First-principles data

According to DFT-LDA, AlAsOZn [Pca2₁] has a volume per atom of 16 Å³ per atom.

According to GAM, B₃N₂P [I4̄m2] (ε_[110] = -0.8%, uniaxial) has a volume per atom of 8 Å³ per atom.

At the GGA-PBEsol level, ZrTaRu [I4mm] shows a volume per atom of 17 Å³ per atom.

At the GGA-PBEsol level, Ba₂LaNbO₆ [I4/m] (ε_[100] = +1.6%, uniaxial) shows a volume per atom of 16 Å³ per atom. When unstrained Ba2LaNbO6 (C2/m) is measured, the volume is 16.10 Å³/atom (diffraction).

At the optB86b-vdW level, V5RuGe2 [P-4m2] shows a volume per atom of 13 Å³ per atom.

At the PET-MAD-S 1.6 (machine-learned potential) level, BaCu₂S₄Si [I4̄2m] shows a volume per atom of 21 Å³ per atom.

According to r²SCAN+rVV10, CaK₂O₄Pb [P2/m] has a volume per atom of 16 Å³ per atom.

At the DFT-LDA level, CdGeK₂Se₄ [I4̄] shows a volume per atom of 28 Å³ per atom.

At the r²SCAN+D3(BJ) level, TaW₅ [Cmmm] shows a volume per atom of 16 Å³ per atom.

According to r2SCAN meta-GGA, Ta2NbW5 [P-4m2] has a volume per atom of 17 Å³ per atom.

According to HSE06 hybrid DFT, Au₂CaMgSn [F222] has a volume per atom of 23 Å³ per atom.

According to GGA-PBEsol, MgSe₂Sn [P3̄m1] has a volume per atom of 24 Å³ per atom.

According to HSE06 hybrid DFT, KCN [Pmmn] has a volume per atom of 23 Å³ per atom.

According to GGA-PBEsol, AlGaO₃ [P2₁/m] has a volume per atom of 11 Å³ per atom.

At the GGA-PBEsol level, LiRuSbZr [F4̄3m] shows a volume per atom of 16 Å³ per atom.

According to r2SCAN meta-GGA, Pb₃S₂Se₂Sn [Cmmm] (at 6 GPa) has a volume per atom of 25 Å³ per atom.

At the r2SCAN meta-GGA level, MoW₄ [Fmmm] shows a volume per atom of 16 Å³ per atom.

According to r2SCAN meta-GGA, orthorhombic OsB2 [Pmmn] (+1% biaxial strain in the (001) plane) has a volume per atom of 9 Å³ per atom. As measured, unstrained OsB2 (Pmmn) has a volume of 9.18 Å³/atom (diffraction).

At the SOGGA11 level, AlSbO4 [Cmmm] shows a volume per atom of 11 Å³ per atom.

At the GGA-PBEsol level, LaCuSi [P63/mmc] shows a volume per atom of 21 Å³ per atom. Experimentally, it has a volume of 21.41 Å³/atom (diffraction).

At the GGA-PBEsol level, CaSbSc [I4/mmm] shows a volume per atom of 27 Å³ per atom.

According to MACE-MPA-0 (machine-learned potential), AuNbTi [P4/nmm] has a volume per atom of 17 Å³ per atom.

At the r2SCAN meta-GGA level, InNbZr [I4mm] shows a volume per atom of 21 Å³ per atom.

According to GGA-PBEsol, MgHg3Te4 [P-43m] has a volume per atom of 34 Å³ per atom.

At the GGA-PBEsol level, Al₂Cd₃Si₂Sr₂Zn [C2] shows a volume per atom of 22 Å³ per atom.

At the GGA-PBEsol level, RuPdZnGa [Pmmm] shows a volume per atom of 14 Å³ per atom.

At the HSE06 hybrid DFT level, GaNb₆Rh [Pm3̄] shows a volume per atom of 17 Å³ per atom.

According to vdW-DF, Na2LaTlI6 [R3] (at 3 GPa) has a volume per atom of 39 Å³ per atom.

At the PET-OMAD-S (machine-learned potential) level, Ta₂W [I4/mmm] shows a volume per atom of 17 Å³ per atom.

According to GGA-PBEsol, GeN₈Si₃Zn₄ [P1] has a volume per atom of 11 Å³ per atom.

According to GGA-PBEsol, O₆Sc₂Sr₃ [I4/mmm] ((001)-plane biaxial strain: +1.2%) has a volume per atom of 15 Å³ per atom.

At the SevenNet-l3i5 (machine-learned potential) level, Bi₄CdSb₄Se [R3m] shows a volume per atom of 42 Å³ per atom.